Computed values

1. Cs2In2As2S, (110) film, about 12 Å thick (on the ordered crystal's own axes): r2SCAN electron affinity 2.11 eV
2. Ir₃Rh₅ (P4/mmm, no. 123), (110) surface, 3.8 Å film: r2SCAN surface energy 2.86 J/m²
3. La₃Ni₄Si₂ (C2/m, no. 12): HSE06 density of states within about 0.2 eV of the Fermi level 0.593 states/eV per atom
4. SrCa3Au4 (P4/mmm), neutral H interstitial, 32-atom cell: HSE06 density of states within about 0.4 eV of the Fermi level 0.503 states/eV per atom
5. scandium orthophosphate (ScPO₄) (Cmcm, no. 63): PBEsol volume 11.8 Å³ per atom [experimental value: ScPO4 (I41/amd): volume = 10.43 Å³/atom (diffraction)]
6. Ti₃Se₂S₃Te (P1, no. 1): PET-OMat-S (machine-learned potential) (remark: doubtful: it includes the strain energy of another functional's geometry) energy of mixing from Ti3S5Te and Ti3Se5Te in the P31m structure -1.441 meV/atom
7. Ta₂W₂Se₇Te (Pm, no. 6), niobium dopant on a tantalum site (next to 6 Se), 12.5% Nb: HSE06+D3(BJ) (remark: doubtful: the cells may differ in a second way, such as a distortion that only some of them made, so their differences needn't come from the stated change) density of states within about 0.4 eV of the Fermi level 0.284 states/eV per atom
8. CuIn2AsSe2 (I-4m2), (100) surface, 6.3 Å film: PBEsol (remark: doubtful) work function 4.51 eV
9. MgB (R3̄m, no. 166), neutral boron interstitial, 52-atom cell, B-rich: LDA (remark: doubtful: it includes the strain energy of another functional's geometry) defect formation energy 1.81 eV
10. ScMnGe (Pnma, no. 62): HSE06 (remark: not the ground state) calculated band gap 0.00 eV
11. antimony oxysulfide (Sb₂OS₂) (Cmc2₁, no. 36), (110) surface, 7.4 Å film: r2SCAN ionization potential 6.04 eV
12. Ba2LaTaO6 (R-3), Cd substituting for La, 1 in 4: r2SCAN lattice constant a 6.098 Å, lattice constant c 14.78 Å, mean distance from the doped site to its 6 nearest neighbours 2.303 Å, change in volume per atom -2.050 %
13. Rb2CdF4 (I4/mmm): r2SCAN+rVV10 volume 18.9 Å³ per atom
14. HfSn₂S₄Se₂ (C2/m, no. 12): BEEF-vdW (remark: doubtful) hole mass (harmonic mean over directions) 0.386 m_e
15. Au2Ag3In2 (C2/m), Cu substituting for Ag (next to 5 Ag, 4 Au and 3 In), 1 in 12: HSE06 (remark: doubtful: it includes the strain energy of another functional's geometry) substitution energy 0.15 eV
16. Pd₃NiSi₄ (Pm, no. 6), neutral missing palladium atom (site 2 of 3), 32-atom cell: AM05 density of states within about 0.4 eV of the Fermi level 0.299 states/eV per atom
17. Sn₃Ge₅ (Pmm2, no. 25), neutral missing germanium atom (site 1 of 3), 32-atom cell: r2SCAN mean outward shift of the defect site's first shell of neighbours -0.367 Å, largest shift of a host atom 0.477 Å
18. Al8PAs6Sb (Pmm2), Sn substituting for Sb, 1 in 4: LDA calculated widest gap near the Fermi level 0.655 eV, calculated gap between filled and empty levels 0.000 eV
19. Ni₇GaAs₂ (I4/mmm, no. 139), (100) surface, 7.2 Å film: r2SCAN (remark: doubtful: the cells may differ in a second way, such as a distortion that only some of them made, so their differences needn't come from the stated change) distance between the film's outermost nuclei 6.567 Å
20. Sr₂MgPd₃Ge₄ (C222, no. 21), barium dopant on a strontium site, 1 in 6: HSE06 substitution energy 0.15 eV
21. germanium diarsenide (GeAs₂), neutral missing germanium atom (site 2 of 2) in a sheet, 48-atom cell: WC calculated widest gap near the Fermi level 0.760 eV, calculated gap between filled and empty levels 0.154 eV
22. Tl₅BiTe₄ (C2/m, no. 12), (110) surface, 8.8 Å film: PBEsol surface energy 0.26 J/m²
23. YSbS₃ (P2₁/m, no. 11): r2SCAN volume 23.3 Å³ per atom
24. ZnHg₂SSe₂ (Cmc2₁, no. 36): N12 shear modulus (Hill average) 19.44 GPa, Young's modulus (Hill average) 52.12 GPa, highest zone-centre vibration of the computed cell 300.3 cm⁻¹, Poisson's ratio (Hill average) 0.340, longitudinal speed of sound in a polycrystal 3.366 km/s, transverse speed of sound in a polycrystal 1.656 km/s
25. Li₄CuNBr₂ (Immm, no. 71): PBEsol energy of formation -0.99 eV per atom
26. Pd₃Au₄AgSn₈ (P3̄m1, no. 164), neutral antisite silver on the gold sublattice (next to 1 Ag, 1 Pd and 6 Sn), 48-atom cell: r2SCAN+D3(BJ)+SOC density of states within about 0.4 eV of the Fermi level 0.354 states/eV per atom
27. AsOF (Pna2₁, no. 33), tin dopant on an arsenic site, 1 in 8: LDA net spin moment of the cell 1 μB, largest spin moment on one atom 0.628 μB
28. Sc₄NS (C2/m, no. 12), boron dopant on a nitrogen site, 1 in 6: PBEsol substitution energy 3.29 eV
29. orthorhombic dichromium boride, (010) surface, 3.6 Å film: r2SCAN surface energy 3.58 J/m²
30. IrNiO₄, (001) film, about 10 Å thick (on the ordered crystal's own axes): r2SCAN (remark: doubtful) work function 6.16 eV
31. CoPtGe4 (R-3m), (11-20) surface, 8.1 Å film: LDA (remark: doubtful: it includes the strain energy of another functional's geometry) surface energy 1.26 J/m²
32. TiPd₄Al₃ (R3̄m, no. 166), (112̄0) surface, 10.9 Å film: WC work function 4.38 eV